formula & symmetry & case & method & remark & computed E_g [eV] & lab value \\
\hline
pyrite-type MgTe2 & - & - & B1WC & - & 1.9 & - \\
TaCs2OBrCl4 & I4mm, tetragonal & - & hybrid DFT (HSE06) & - & 3.5 & - \\
Mn2Ti & I4/mmm, tetragonal & - & hybrid DFT (HSE06) & - & 0.0 & - \\
W3MoSe8 & P-6m2 & -2.4% biaxial strain in the (0001) plane & hybrid DFT (HSE06) & - & 1.5 & - \\
PtLi3 & Pmmm & - & hybrid DFT (HSE06) & - & 0.0 & - \\
Pb3CaTe2Br4 & Pm, monoclinic & - & TASK & - & 3.2 & - \\
ilmenite SnCdO3 & R-3, rhombohedral & +0.75% strain applied along the [11-20] axis & DFT-PBEsol & - & 1.1 & unstrained SnCdO3 (ilmenite, R-3): band gap = 3.07 eV \\
1T-HfS2 & - & -1.5% strain applied along the [11-20] axis & DFT (LDA) & - & 0.8 & unstrained HfS2 (1T, CdI2-type, P-3m1): band gap = 1.99 eV (300 K, optical absorption) \\
Sc3Sb2 & R-3m, rhombohedral & - & M06-SX & - & 0.0 & - \\
InS & Pnnm, orthorhombic & - & hybrid DFT (HSE06) & doubtful: the result may owe much to the strain of another method's geometry & 2.2 & band gap = 2.07 eV (orthorhombic, 4.2 K) \\
BaLi2SbP & I4mm, tetragonal & constrained to the Li2BaAsP lattice & hybrid DFT (HSE06) & - & 0.5 & - \\
InGaSSe & P3m1 & -1.5% biaxial strain in the (0001) plane & CAM-B3LYP & - & 4.3 & - \\
AuLaO3 & P21/m, monoclinic & - & optB88-vdW & - & 1.5 & - \\
CsRbAg2Se2 & P4mm & - & DFT (LDA) & - & 0.5 & - \\
Al4W2La & I4/mmm, tetragonal & - & hybrid DFT (HSE06) & - & 0.0 & - \\
Ag3VTe4 & P-43m & -1% biaxial strain in the (110) plane & MN15-L & - & 0.7 & - \\
Al2GaTi & I4/mmm, tetragonal & constrained to the ZrGaAl2 lattice & DFT (LDA) & - & 0.0 & - \\
CsLa2NaTe4 & P2/m, monoclinic & - & evGW@r2SCAN & - & 2.8 & - \\
SrBaCs2Cl6 & P4/m, tetragonal & - & BEEF-vdW & - & 5.0 & - \\
Zr4Hf2B3C & C2, monoclinic & - & HSE12s & - & 0.0 & - \\
VLaO4 & P2/c, monoclinic & constrained to the LaTaO4 lattice & DD-r2SCANH & - & 4.0 & unstrained VLaO4 (monoclinic monazite, P21/c): band gap = 3.4 eV (powder, 300 K, diffuse reflectance) \\
Zn5Sc & F-43m, cubic & - & hybrid DFT (HSE06) & - & 0.0 & - \\
RuW3 & Pm-3m, cubic & - & HISS & - & 0.0 & - \\
ZnRh2B2 & I4/mmm, tetragonal & - & PBEsol+DMFT & - & 0.0 & - \\
CuAuLu2Ge2 & P3m1, trigonal & constrained to the Y2AuCuGe2 lattice & hybrid DFT (HSE06) & - & 0.0 & - \\
CCl2F2 & Fdd2, orthorhombic & 6 GPa & rVV10 & - & 5.2 & - \\
In3GaAs3Sb & Cm, monoclinic & - & WC & - & 0.0 & - \\
KTlS & P3m1 & - & hybrid DFT (HSE06) & - & 2.2 & - \\
CuZr2Hf & P4/mmm, tetragonal & constrained to the HfZr2Ag lattice & HISS & - & 0.0 & - \\
Al2Se5 & I4/m, tetragonal & constrained to the In2Se5 lattice & DFT (r2SCAN) & - & 1.9 & - \\
SnSi7 & P3m1 & - & WC & - & 0.0 & - \\
WNb2O8 & Cm, monoclinic & - & r2SCAN0 & - & 4.1 & - \\